Simulation summary

compound, symmetry, case, method, remark, formation energy from the elements [eV/atom], measured
Fe3Ga2Ge4 (iron gallium germanide), Cmcm, -, HSE06, doubtful: it includes the strain energy of another functional's geometry, 0.18, -
Zr3CoBi, P21/m, -, r2SCAN, -, -0.35, -
ZrPdGe (zirconium palladium germanide), Pnma, -, LDA, doubtful: it includes the strain energy of another functional's geometry, -0.97, -
Ti3W3Al2, R32, -, HSE06, doubtful: it includes the strain energy of another functional's geometry, -0.14, -
Ba3PoSe2, P-3m1, -, HSE06, -, -2.12, -
Bi3S3Se, P21/m, -, mBEEF, doubtful: it includes the strain energy of another functional's geometry, -0.20, -
Bi2In2Sb2Te9, C2/m, "sheet, 1 layer", PET-OMat-S (machine-learned potential), doubtful: it includes the strain energy of another functional's geometry, -0.20, -
Y2Ni2Al3Ga, Cm, -, HSE06, -, -0.73, -
Ti3AgAl4, P2/m, -, PET-MAD-S 1.6 (machine-learned potential), -, -0.34, -
Mg2CoRhSi (magnesium cobalt rhodium silicide), Pmc21, -, MACE-MPA-0 (machine-learned potential), -, -0.43, -
Ni7Cu3 intermetallic, C2/m, -, PBEsol, -, 0.04, -
Re2STe3, P-1, -, r2SCAN+D3(BJ)-ATM, -, -0.30, -
ScNiSi3 (scandium nickel silicide), Cmmm, -, PBEsol, -, -0.71, -
MgIrZn2, I4/mmm, -, r2SCAN, -, -0.33, -
Ca4FH7, P-43m, -, RPA@r2SCAN, -, -1.06, -
VNi6Si (vanadium nickel silicide), P4/mmm, -, HSE06, -, -0.24, -
Ti5Co6Zn, Immm, -, r2SCAN, -, -0.40, -
Bi3SbY4, P2/c, -, LDA, doubtful: it includes the strain energy of another functional's geometry, -1.08, -
Ba2MgAu intermetallic, P4/mmm, -, PET-OMat-S (machine-learned potential), -, -0.36, -
Mg3Se2Te, Cc, -, r2SCAN+rVV10, doubtful: it includes the strain energy of another functional's geometry, -1.30, -
AlCuSTe, P-4, -, PBEsol, -, -0.51, -
HK2RbTe, P4/mmm, -, HSE06, -, -0.76, -
MgScTiS4, Imma, -, PBEsol, -, -1.60, -
P4SeTe3Y4, Cm, -, BLYP, doubtful: it includes the strain energy of another functional's geometry, -1.10, -
Fe2CoPt intermetallic, I-4m2, -, BEEF-vdW, doubtful: it includes the strain energy of another functional's geometry, -0.06, -
ScS (scandium sulfide), P63/mmc, -, r2SCAN, -, -2.10, "ScS (Fm-3m): formation enthalpy -413 kJ/mol (powder, 298 K, mass-loss Knudsen effusion)"
Hf3Zn3N, Fd-3m, -, PET-MAD-S 1.6 (machine-learned potential), -, -0.82, -
Ge4Pd4SSe3, P1, -, r2SCAN, -, -0.45, -
Nb3VN4 (niobium vanadium nitride), P3m1, -, LDA, doubtful: it includes the strain energy of another functional's geometry, -1.30, -
CaIMgSb, R-3m, "2D form, 1L", MACE-MPA-0+D3(BJ) (machine-learned potential), -, -1.16, -
NbAu2 intermetallic, Cmcm, -, r2SCAN+SOC, doubtful: it includes the strain energy of another functional's geometry, -0.16, -
Hf3Ni2Ge4, C2/m, -, r2SCAN, -, -0.57, -